Computed values

DD-r2SCANH with spin-orbit coupling gives Ge4SiS6 in Cc a calculated Eg of 2.39 eV.

DFT-r2SCAN predicts that CdGa4Sb4S in R3m has a calculated Eg of 0.38 eV.

DFT-HSE06 gives Ba2(CN2)F2 in Cmce a calculated Eg of 4.70 eV.

DFT-r2SCAN predicts that Ta4Ni3 in P6/mmm, hexagonal has a calculated Eg of 0.00 eV.

DFT-HSE06 predicts that Ba3ZnTa2O9 (barium zinc tantalate) in P-3m1, trigonal has a calculated Eg of 4.99 eV.

DFT-HSE06 predicts that Cs2LiLa(BO3)2 in Pbcm, orthorhombic has a calculated Eg of 6.09 eV.

DFT-r2SCAN gives VCrC in P2_12_12, orthorhombic a calculated Eg of 0.00 eV.

G0W0 with spin-orbit coupling gives defect chalcopyrite CdAl2Te4 in I-4, tetragonal a calculated Eg of 2.74 eV.

In the lab, Mg0.2Zn0.8O (wurtzite, P63mc) shows a band gap of 3.58 eV (film, 300 K, UV-Vis transmittance and reflectance). DD-r2SCANH with spin-orbit coupling predicts that ordered Mg0.2Zn0.8O in P3m1, trigonal has a calculated Eg of 3.74 eV.

DFT-r2SCAN predicts that Sn3GeO8 in Immm has a calculated Eg of 1.72 eV.

DD-RSH-CAM predicts that Sm2(CN2)3 in C2/m, monoclinic (remark: 4f levels left out) has a calculated Eg of 4.51 eV.

HSEsol predicts that Ga4SnS8 in R3m has a calculated Eg of 1.51 eV.

DFT-HSE06 predicts that CuIn2AsS2 in Cm, monoclinic has a calculated Eg of 0.84 eV.

DFT-HSE06 gives Sb3AsTe6 in Cm a calculated Eg of 0.57 eV.

Measurements on NiWO4 (P2/c) find an optical gap of 3.0 eV (from a Tauc plot that assumes an indirect gap, at room temperature, by optical absorption, on a platelet of compacted powder). DFT-HSE06 predicts that wolframite-type nickel(II) tungstate has a calculated Eg of 3.95 eV.

r2SCANh predicts that benitoite-type BaSnSi3O9 has a calculated Eg of 5.61 eV.

G0W0 with spin-orbit coupling predicts that SrTa2Sb2O9 in I4/mmm, tetragonal has a calculated Eg of 3.01 eV.

DFT-HSE06 gives Li2SnSe3 in C2/m a calculated Eg of 1.41 eV.

DFT-r2SCAN predicts that LiBa3N in C2/m has a calculated Eg of 0.00 eV.

r2SCANh predicts that K3SbO4 in P2/c, monoclinic has a calculated Eg of 3.59 eV.

r2SCAN+D4 predicts that Ge2Po in Cmcm, orthorhombic has a calculated Eg of 0.00 eV.

r2SCAN+rVV10 predicts that ordered Hg0.5Cd0.25Zn0.25S in I-42m, tetragonal has a calculated Eg of 0.74 eV.

r2SCAN+rVV10 predicts that LaMgBi2 in P4/nmm has a calculated Eg of 0.00 eV.

DFT-HSE06 gives AgCd2InSe4 in Cm a calculated Eg of 0.74 eV.